When alpha-Si3N4 (P31c) is calculated with MACE-MPA-0 (machine-learned potential), the mean atomic volume is 10.6 Å³/atom. Experiment gives it a volume of 10.49 Å³/atom (diffraction). We ran LDA on AlPO4 (I-4, No. 82) and found that its mean atomic volume is 13.4 Å³/atom. In experiments on it, the volume is 12.94 Å³/atom (diffraction). We ran PBEsol on Mg2HgS3 (P3m1) and found that its directional harmonic mean hole mass ⟨1/mh*⟩⁻¹ is 0.363 m_e. We ran r2SCAN on Ga7P4As2Sb (Cm, No. 8) and found that its calculated smallest direct gap is 1.223 eV. When ordered Ge0.875Sn0.125 (P3m1, No. 156) is calculated with PBEsol, the lattice constant a is 4.088 angstrom, the lattice parameter c is 13.45 angstrom, the density ρ is 5.351 g/cm3, the average nearest-neighbour interatomic distance is 2.487 angstrom, the min. Ge–1NN distance is 2.459 angstrom and the longest Ge bond length in the first coordination shell is 2.631 angstrom. We ran GW (G₀W₀@PBE) on ordered Mg0.5Zn0.5O (P4/mmm, No. 123) (under biaxial strain of +3% in the (001) plane) and found that its calculated smallest direct gap is 3.698 eV. Experiment gives Mg0.5Zn0.5O (alloy, P63mc) a band gap of 4.5 eV (film). We ran PBEsol on MAX-phase V2GaN (uniaxial [0001] strain of +2%) and found that its density of electronic states g(E) within roughly 0.2 eV on either side of the Fermi level is 0.800 states/eV per atom, its strain energy Es is 3.020 meV per atom and its uniaxial stress (+ tensile, − compressive) is 4.119 GPa. We ran PBE+D3(BJ) on LiO8 (C2/m, No. 12) (+2% biaxial (001) strain at constant perpendicular cell length) and found that its density of electronic states g(E) within roughly 0.2 eV on either side of the Fermi level is 0.407 states/eV per atom, its strain energy Es is 1.373 meV per atom and its avg. in-plane stress (+ = tension) is 1.659 GPa. When Ni2AgSn (F-43m, No. 216) is calculated with WC, the mean atomic volume is 14.5 Å³/atom. We ran GFN1-xTB (tight binding) on BP (P63/mmc) and found that its mean atomic volume is 15.7 Å³/atom. Experimentally, BP (F-43m) has a volume of 11.68 Å³/atom (diffraction). When BaFBr (P4/nmm, No. 129) (in the BaFCl lattice) is calculated with LDA, the average electron effective mass is 0.45 m_e. We ran PBEsol on TaNbW2Se8 (Pm, No. 6) and found that its mean atomic volume is 20.1 Å³/atom. We ran PBEsol on Ge3Si7 (Imm2) (+1.6% biaxial strain in the (001) plane, other dimensions held) (remark: doubtful: the gap is so narrow that the bands may be inverted) and found that its directional harmonic mean hole mass ⟨1/mh*⟩⁻¹ is 0.199 m_e. When TaSiCSn (Pmm2, No. 25) (external pressure of 5 GPa) is calculated with PET-OMat-S (machine-learned potential), the mean atomic volume is 16.5 Å³/atom. When Y3TaO7 (Cmmm, No. 65) (in the La3TaO7 lattice) is calculated with HSE06@PBE, the calculated smallest direct gap is 5.146 eV. We ran LDA on Na2Al2SiSn (P4mm) and found that its calculated energy band gap is 0.00 eV. When CdTe is calculated with PBE, the bulk modulus B is 35 GPa. As measured, it has a bulk modulus of 42.4 GPa. When Pb3Ti2O7 (I4/mmm, No. 139) is calculated with PBE (remark: doubtful: it includes the strain energy of another functional's geometry), the heat of formation is -2.07 eV atom⁻¹. When cubic GeTe (Fm-3m) is calculated with PBE+SOC, the mean atomic volume is 28.0 Å³/atom. Measurements on it find a volume of 26.81 Å³/atom (diffraction). When Sc2TaNbO8 (P2, No. 3) (uniaxial [100] strain of +2.4%) is calculated with MACE-MPA-0 (machine-learned potential), the strain energy Es is 3.337 meV per atom and the uniaxial stress (+ tensile, − compressive) is 3.815 GPa. We ran r2SCAN on langasite-type Sr3Ga3Si2TaO14 and found that its mean atomic volume is 13.2 Å³/atom. In the lab, it shows a volume of 13.15 Å³/atom (diffraction). When a nanosheet of MgSn3O4 is calculated with r2SCAN (remark: doubtful), the electron affinity (EA) is 2.62 eV. We ran PBEsol on InAuO (Cmme) and found that its density ρ is 9.198 g/cm3, its average nearest-neighbour interatomic distance is 2.118 angstrom, its lattice constant a is 6.196 angstrom, its unit-cell edge length b is 8.470 angstrom, its lattice parameter c is 4.510 angstrom and its average of the 2 shortest interatomic distances from the Au site is 2.012 angstrom. We ran LDA on WMo3N2 (C2/m) and found that its calculated energy band gap is 0.00 eV. When ordered Hf0.5Zr0.5O2 (Cmmm, No. 65) is calculated with PBEsol, the mean atomic volume is 12.5 Å³/atom. We ran LDA on GaSc3O6 (R3) and found that its average electron effective mass is 1.76 m_e. When a sheet of VS2 (on the lattice of TaS2) is calculated with PBE, the maximum local spin moment is 0.947 μB. When Mg2SnSiN4 (I-4, No. 82) (under biaxial strain of -2% in the (001) plane) is calculated with HSE06@PBE, the calculated energy band gap is 3.50 eV. We ran MACE-MPA-0+D3(BJ) (machine-learned potential) on SnSi5C6 (P3m1, No. 156) (uniaxial [0001] strain of +1.6%) and found that its strain energy Es is 3.864 meV per atom and its uniaxial stress (+ tensile, − compressive) is 6.823 GPa. We ran LAK on Ba2InReO6 (Fm-3m, No. 225) (remark: doubtful: it includes the strain energy of another functional's geometry) and found that its heat of formation is -2.48 eV atom⁻¹. When cubic perovskite PbSnO3 is calculated with PBE (remark: doubtful), the directional harmonic mean hole mass ⟨1/mh*⟩⁻¹ is 1.446 m_e. We ran LDA on ordered ZrSi0.5Ge0.5 (Pmn2_1, No. 31) and found that its mean atomic volume is 17.4 Å³/atom.